Calculated properties

Crystal  Space group  System  Theory  Remark  Result  experiment
tetragonal PtS  -  -  r2SCAN+D3  -  calculated band gap 0.8 eV  band gap 0.64 eV (thermal gap)
EuO  No. 225  -  PBE0  -  elastic constant C33 188 GPa; elastic constant C44 56.6 GPa; elastic constant C66 56.6 GPa  C44 54 GPa (ultrasonic velocity)
CaCl2-type Br2Ca  -  -  BEEF-vdW  -  calculated least direct gap 4.68 eV  -
L10 HgPt  -  -  rVV10  -  longitudinal speed of sound 3.17 km/s; transverse speed of sound 1.31 km/s; Debye temperature 165 K  HgPt (tetragonal, P4/mmm): Debye temperature 206 K (199Hg Mössbauer recoil-free fraction)
Ni3Si  Pm-3m  -  r2SCANh  -  lattice constant a 3.451 Å  a = 3.506 Å (β1, AuCu3 type)
InNd4S9Sb  No. 96  -  r2SCAN+D4  -  energy of formation -1.8 eV per atom  -
B1 IRb  -  -  vdW-DF-cx  -  isotropic shear modulus 5.23 GPa; isotropic Young's modulus 13.4 GPa; isotropic Poisson's ratio 0.284; elastic constant C11 27.8 GPa; elastic constant C12 1.7 GPa; elastic constant C13 1.7 GPa  shear modulus 5.02 GPa (rock salt, 300 K, Hill average of measured single-crystal constants, ultrasonic pulse), Young's modulus 13 GPa (polycrystal, 298 K), Poisson's ratio 0.309 (298.15 K), C11 25.6 GPa (rock-salt, single crystal, 300 K), C12 3.7 GPa (295 K)
InKSe2  No. 15  -  HSE06+D3  it relaxed far from the starting structure  lattice constant a 11.289 Å; lattice constant b 11.301 Å; lattice constant c 14.952 Å; cell angle β 95.89 degrees  -
tetragonal Mn2Sb  No. 129  -  PBE0  -  volume 20 Å³ per atom  volume 18.17 Å³/atom (diffraction)
1T-NiTe2  No. 164  -  PBEsol  -  lattice constant a 3.834 Å; lattice constant c 5.137 Å  a = 3.869, c = 5.308 Å (melonite, cadmium iodide type)
chalcopyrite CdP2Si  -  -  OFR2  -  longitudinal speed of sound 5.84 km/s; transverse speed of sound 3.18 km/s; Debye temperature 379 K  Debye temperature 282 K (chalcopyrite)
BiSbTeSe2  R3m  -  r2SCAN  of the electrons alone, at long wavelengths  refractive index 4.29; birefringence 1.37  -
double perovskite Ba2GdNbO6  No. 87  -  PBE  of the electrons alone, at long wavelengths  refractive index 2.23; birefringence 0.0227  -
rhombohedral F3Ga  -  -  PET-OMat (a learned potential that was trained on PBE), at its own relaxed structure and not DFT's  -  energy of formation -2.6 eV per atom  formation enthalpy -1174.9 kJ/mol (298 K)
Hf5Sn3  No. 193  using the r²SCAN-relaxed structure  RPA  from white Sn  energy of formation -0.4 eV per atom  -
rutile O2Ti  No. 136  -  LDA  -  energy of formation -3.4 eV per atom  formation enthalpy -943.9 kJ/mol (298 K, CODATA review of thermochemical data)
rock-salt CoO  -  -  r2SCAN+U  the mean of the levels into which its lower symmetry splits it  TO phonon at Γ 350 cm⁻¹  zone-centre TO phonon 349 cm⁻¹ (infrared)
Ga5O12Y3  No. 230  -  HSE06  -  calculated band gap 5.4 eV  band gap 6.6 eV (garnet, 298 K)
BeTe  F-43m  -  BLYP  -  volume 24 Å³ per atom  -
trippkeite (As2CuO4)  -  -  vdW-DF2  -  bulk modulus 25 GPa  -
spinel Cr2FeO4  -  -  vdW-DF2  -  volume 11 Å³ per atom  volume 10.50 Å³/atom (diffraction)
Ga2S4Sr  No. 70  using the r²SCAN-relaxed structure  r2SCAN with independent particles and HSE06's gap  -  electronic permittivity 4.84  -
C15 CaAl2  Fd-3m  -  r2SCAN0  -  bulk modulus 61 GPa  bulk modulus 47 GPa
Au2Ge2La  No. 139  -  r2SCAN+D3  -  lattice constant a 4.438 Å; lattice constant c 10.450 Å  a = 4.422, c = 10.45 Å (ThCr2Si2-type tetragonal, 300 K, powder XRD)